Formula  Space group  System  Functional  Remark  Result  lab value
Nb7Ni  R-3m  -  GGA-PBEsol  -  minimum optical phonon frequency ω_min at the Γ point (imaginary modes negative) 97.53 1/cm  -
ZrB12 (zirconium dodecaboride)  Fm-3m  +2% biaxial strain in the (001) plane  GGA-PBEsol  -  volume per atom 7.9 Å³/atom  unstrained ZrB12 (Fm-3m): volume 7.81 Å³/atom (140 K, diffraction)
CoNi4Ru3  Cmm2  -  r²SCAN  doubtful: it includes the strain energy of another functional's geometry  heat of formation 0.14 eV atom⁻¹  -
Cl2FSn  I4/mmm  -  HSE  -  conduction-band effective mass 0.31 mₑ  -
C2N2Nb3Ti  P3m1  -  MS-B86bl  -  DOS within ~0.2 eV of E_F 0.380 states/eV per atom  -
delta-dinickel silicide  -  +2% uniaxial strain along [010]  PET-OMat-S (machine-learned potential)  -  volume per atom 11.0 Å³/atom  unstrained Ni2Si (Pnma): volume 10.92 Å³/atom (diffraction)
Ag5Ni3Pt  Imm2  spins alternating (100) planes  GGA-PBEsol  doubtful: a label or description may not fit the structure that was computed  net magnetic moment μ 0.00 μB per atom  -
BaBi2MgOSr2  I4mm  -  MACE-MPA-0 (machine-learned potential)  -  heat of formation -1.24 eV atom⁻¹  -
AlAsSSe3  P1  -  HISS+SOC  -  volume per atom 26.9 Å³/atom  -
HfLiRhSn  F-43m  -  HSE  -  computed E_g (direct) 2.359 eV; m_h* (harmonic average over directions) 0.517 mₑ  -
Cl6NiRa  R-3m  -  GGA-PBEsol  without LO-TO splitting  ω_max(Γ) 336 1/cm  -
Mg2SSe5Zn4  P1  -  r²SCANh  -  computed E_g (direct) 2.777 eV  -
AgAl4Ba2Mg  C2/m  -0.8% uniaxial strain along [010]  r²SCAN  doubtful: the k-mesh, or the interpolation on it, may be too coarse  shortest center-to-vertex distance in the Ag coordination polyhedron 2.650 angstrom; distance from Ag to its farthest first-shell neighbor 2.657 angstrom  -
Cd2In3MgSc6  C2/m  -  r²SCAN  -  elastic Debye temperature θ_D 299.6 K  -
BaSbAs2  C2/m  +6.75% shear strain between [010] and [100]  PET-OMAD-S (machine-learned potential)  -  strain energy 11.02 meV/atom; stress in shear 1.782 GPa  -
I4KSb  C2/m  +1.5% biaxial strain in the (100) plane, other dimensions held  GW (G0W0 from HSE06)  -  computed E_g (direct) 2.957 eV  -
Br3C2N  P21/c  at 1.5 GPa  rVV10  -  volume per atom 22.5 Å³/atom  -
MgHg5SeTe5  P3m1  -  PET-OMat-S (machine-learned potential)  -  Hill-averaged shear modulus G_H 14.37 GPa; Hill-averaged Young's modulus 37.58 GPa; elastic constant C11 55.84 GPa; elastic constant C12 21.86 GPa; elastic constant C13 19.45 GPa; elastic constant C33 59.58 GPa  -
rutile magnesium fluoride  -  -3% biaxial strain in the (001) plane, other dimensions held  GW (G0W0 from PBE)  -  computed E_gap 11.96 eV  unstrained MgF2 (P42/mnm): band gap 12.0 eV
Ba2InP2  Cmc21  +1% biaxial strain in the (001) plane  r²SCAN  -  computed E_gap 0.00 eV  -
Cu8Fe  I4/mmm  -  EAM (force field)  -  bulk modulus B_0 137 GPa  -
GePt6Si2  Fmmm  -  PET-OMAD-S (machine-learned potential)  without LO-TO splitting  ω_max(Γ) 361 1/cm  -
rock salt yttrium mononitride  Fm-3m  +1.5% uniaxial strain along [001], other dimensions held  QSGW  -  computed E_g (direct) 1.885 eV  unstrained YN (Fm-3m): smallest direct gap 1.45 eV (powder, optical absorption edge)
Pd2NiSi4  C2/m  -0.8% uniaxial strain along [100]  r²SCAN  -  DOS within ~0.2 eV of E_F 0.324 states/eV per atom; strain energy 0.309 meV/atom; σ_uniaxial (tensile > 0) -0.777 GPa  -